Simulation summary

Q: What does HSE06@PBE give for rutile SnO2(001) [P42/mnm] (4.8 Å film)?
A: The calculated smallest direct gap is 2.264 eV.
In experiments on bulk SnO2 (P42/mnm), the band gap is 3.6 eV (300 K, optical).

Q: What does HSE06@PBE give for the (11-20) surface of Al2AsSb [R3m] (4.2 Å film)?
A: The calculated smallest direct gap is 2.458 eV.

Q: What does HSEsol give for ordered Ge0.5Si0.5O2 [P-421m]?
A: The calculated smallest direct gap is 4.960 eV.

Task: estimate the r2SCAN result for the (110) surface of zinc-blende GaN [F-43m] (9.5 Å film).
Answer: calculated smallest direct gap 2.011 eV
Experimentally, bulk GaN (cubic, F-43m) has a band gap of 3.3 eV.

Task: estimate the HSE06@PBE result for a sheet of BiSbS3 [Cm] (3 layers).
Answer: calculated smallest direct gap 1.250 eV

Q: What does LAK give for 3R-AgInO2(11-20) (9.9 Å film)?
A: The calculated smallest direct gap is 0.909 eV.
In experiments on bulk AgInO2 (3-layer polytype, R-3m), the smallest direct gap is 3.0 eV (powder, diffuse reflectance).

Q: What does PBEsol give for CsLiCrO4 [F-43m]?
A: The calculated smallest direct gap is 2.889 eV.

Q: What does HSE06@PBE give for rock-salt AgCl(001) (8.4 Å film)?
A: The calculated smallest direct gap is 4.059 eV.
In the lab, bulk AgCl (Fm-3m) shows a smallest direct gap of 5.1 eV (roughly, at an unstated temperature, from the absorption edge).

Task: estimate the PBEsol result for Li3Al2GaO6(010) [C2/m] (4.3 Å film).
Answer: calculated smallest direct gap 2.434 eV

Task: estimate the HSE06@PBE result for pyrite-type ZnSe2(110) [Pa-3] (4.4 Å film).
Answer: calculated smallest direct gap 2.141 eV

Task: estimate the PBE0@PBE result for ordered Cd0.5Zn0.5S0.5Se0.5(11-20) [P3m1] (6.1 Å film).
Answer: calculated smallest direct gap 3.834 eV
In the lab, Cd0.5Zn0.5S0.5Se0.5 (wurtzite, P63mc) shows a band gap of 2.43 eV (film, 300 K, optical transmission).

Q: What does HSE06@PBE give for Cd2ZnTe3(11-20) [P3m1] (9.1 Å film)?
A: The calculated smallest direct gap is 2.122 eV.

Task: estimate the HSEsol result for a (010) slab of brookite (TiO2) (9.3 Å film).
Answer: calculated smallest direct gap 4.061 eV
When bulk TiO2 (brookite, Pbca) is measured, the band gap is 3.2 eV (approximate).

Task: estimate the PBE result for GaAs(110) (10.2 Å film).
Answer: calculated smallest direct gap 0.924 eV
When bulk GaAs (ZnS type, F-43m) is measured, the band gap is 1.35 eV (298 K).

Q: What does PBEsol+D3 give for the (110) surface of zinc-blende ZnS [F-43m] (3.9 Å film)?
A: The calculated smallest direct gap is 3.195 eV.
In experiments on bulk ZnS (sphalerite, F-43m), the band gap is 3.6 eV (at Γ).

Q: What does LDA give for PbSnSeTe [R3m] (remark: doubtful: the gap is so narrow that the bands may be crossed or inverted)?
A: The calculated smallest direct gap is 0.107 eV.

Task: estimate the PBE result for the (100) surface of Al2B3N5 [C2] (6.3 Å film).
Answer: calculated smallest direct gap 3.349 eV

Q: What does HSE06 give for a sheet of ZrSnS4 [P2/m] (3 layers)?
A: The calculated smallest direct gap is 1.717 eV.

Q: What does PBEsol give for AgHF2(11-20) [R-3m] (9.3 Å film)?
A: The calculated smallest direct gap is 1.731 eV.

Q: What does LDA give for the (100) surface of Ge2Si [Imma] (5.9 Å film, hydrogen-capped)?
A: The calculated smallest direct gap is 1.557 eV.

Task: estimate the revPBE result for 4H-Ge(0001) [P63/mmc] (13.4 Å film, hydrogen-capped).
Answer: calculated smallest direct gap 0.196 eV

Q: What does HSE06@PBE give for ordered Sn0.5Si0.5O2 [P21]?
A: The calculated smallest direct gap is 4.831 eV.

Q: What does HSE06@PBE give for a sheet of ordered GaTe0.5Se0.5 [P-3m1] (1 layer)?
A: The calculated smallest direct gap is 1.920 eV.
In the lab, GaTe0.5Se0.5 (alloy, monoclinic, C2/m) shows a band gap of 1.8 eV (nanostructure, photoluminescence).

Q: What does HSE06 give for a sheet of InSb3Se2Te4 [Pm] (2 layers)?
A: The calculated smallest direct gap is 0.674 eV.